compound & space group & case & lab value & functional & remark & result \\
\hline
ordered CdSe0.2Te0.8 & I4/mmm & - & - & PBE & - & lowest ω_opt(Γ) (< 0 if imaginary) -34.27 cm^-1 \\
ordered W0.125Mo0.875 & P2/m & +1.6% biaxial strain in the (100) plane, other dimensions held & - & EAM (force field) & - & elastic strain energy 15.09 meV atom⁻¹; direction-averaged in-plane stress σip (positive for tension) 9.272 GPa \\
ordered Sc0.6In0.4N & R-3m & - & - & PBE+rVV10L & - & hole eff. mass (directional harmonic avg.) 0.413 m₀ \\
TiSrO3 & P4mm & -0.8% biaxial strain in the (001) plane & unstrained TiSrO3 (cubic perovskite): smallest direct gap 3.75 eV (298 K, Gamma-Gamma) & GW (G0W0 from LDA) & - & theoretical lowest direct band-gap energy E_dir 4.089 eV \\
VPbO3 & P4mm & +2.25% biaxial strain in the (001) plane, other dimensions held & - & PBEsol & doubtful & CBM effective mass 4.73 m₀ \\
VSiC2 & P3m1 & - & - & optB86b-vdW & - & DOS near EF (about ±0.4 eV) 0.356 states/eV per atom \\
ordered Hf0.5Zr0.5O2 & P-4m2 & - & - & HSE06@PBE & - & theoretical lowest direct band-gap energy E_dir 6.391 eV \\
TaTi2RuSi4 & Pmmm & - & - & PBEsol & - & formation enthalpy -0.47 eV/atom \\
BiP & P-6m2 & - & - & MACE-MPA-0 (machine-learned potential) & - & formation enthalpy 0.24 eV/atom \\
hexagonal ZnSe & - & - & volume 22.39 Å³/atom (diffraction) & PBE & - & volume per atom 23.6 Å³/atom \\
Co6WTa & P-6m2 & - & - & LDA & - & unit cell dimension a 5.033 Å; length of lattice vector c 4.035 Å; D_calc 13.48 g/cm^3; avg. NN distance rNN 2.433 Å; minimum first-shell coordination distance d_min of W 2.516 Å; maximum first-shell bond length around tungsten 2.518 Å \\
AlScGaInO6 & R3 & -3% uniaxial strain along [0001] & - & PBE & - & elastic strain energy 7.084 meV atom⁻¹; applied uniaxial stress (σ > 0 for tension) -6.689 GPa \\
ordered Hf0.8Zr0.2C & I4/mmm & -1.5% biaxial strain in the (001) plane & - & PET-OMat-S (machine-learned potential) & - & volume per atom 12.3 Å³/atom \\
FeSi-type OsSi & P213 & - & band gap 0.34 eV (direct) & revPBE & - & theoretical lowest direct band-gap energy E_dir 0.604 eV \\
GaAs & R-3m & - & GaAs (F-43m): volume 22.59 Å³/atom (diffraction) & PBEsol & - & volume per atom 23.0 Å³/atom \\
YLuSi2O7 & C2 & - & - & PBE & - & minimum first-shell coordination distance d_min of Si 1.640 Å; maximum first-shell bond length around silicon 1.650 Å \\
ordered Hf0.5Zr0.5S2 & P-3m1 & +1.5% biaxial strain in the (0001) plane & - & r²SCAN+rVV10 & - & elastic strain energy 5.147 meV atom⁻¹; direction-averaged in-plane stress σip (positive for tension) 2.476 GPa \\
ScMn6Ge6 & P6/mmm & +3% uniaxial strain along [1-100] & - & PBE & - & total magnetic moment per atom 0.90 Bohr magnetons per atom \\
Zr5TiN6 & C2/m & - & - & optB88-vdW & - & volume per atom 11.8 Å³/atom \\
PdK2Cl4 & P4/mmm & +1.2% biaxial strain in the (100) plane & - & PBEsol & - & elastic strain energy 0.592 meV atom⁻¹; direction-averaged in-plane stress σip (positive for tension) 0.363 GPa \\
Zn5CdS5Se & P3m1 & - & - & Stillinger-Weber (force field) & - & lowest ω_opt(Γ) (< 0 if imaginary) 42.37 cm^-1 \\
ordered HfSe1.5S0.5 & - & 2D slab, -1.6% uniaxial strain along a shortest lattice vector & - & PBEsol & - & IP 5.44 eV \\
Mn2SrP2O10 & Fddd & - & - & r2SCAN & - & maximum atom-resolved spin moment 3.370 Bohr magnetons \\
GeSi3O8 & C2/m & - & - & r2SCAN & - & minimum first-shell coordination distance d_min of Ge 1.855 Å; maximum first-shell bond length around germanium 1.893 Å \\
AlGa2In3N6 & P3m1 & - & - & GFN1-xTB (tight binding) & without LO-TO splitting & highest Γ-point phonon frequency 500 cm^-1 \\
Sn2ZrHfO8 & P2 & - & - & MACE-MPA-0 (machine-learned potential) & - & volume per atom 12.5 Å³/atom \\
Pd4SiGe3 & Pm & - & - & PBEsol & - & average of the 10 shortest interatomic distances from the Pd site 2.707 Å \\
ScYB2O6 & R-3 & - & - & r2SCAN & - & theoretical energy gap 5.17 eV \\
Al3CuLa & I4mm & - & - & PBE & - & volume per atom 19.8 Å³/atom \\
alpha-cristobalite-like CO2 & P4_12_12 & -1.2% biaxial strain in the (001) plane & - & PBEsol+D3 & - & hole eff. mass (directional harmonic avg.) 1.389 m₀ \\
Pb2CdI6 & P3m1 & - & - & PBEsol+D3 & - & volume per atom 36.4 Å³/atom \\
ordered GaTe0.5S0.5 & P4/mmm & at 1 GPa & - & PBE & - & DOS near EF (about ±0.2 eV) 0.314 states/eV per atom; mean Fermi speed 9.448 10⁵ m/s \\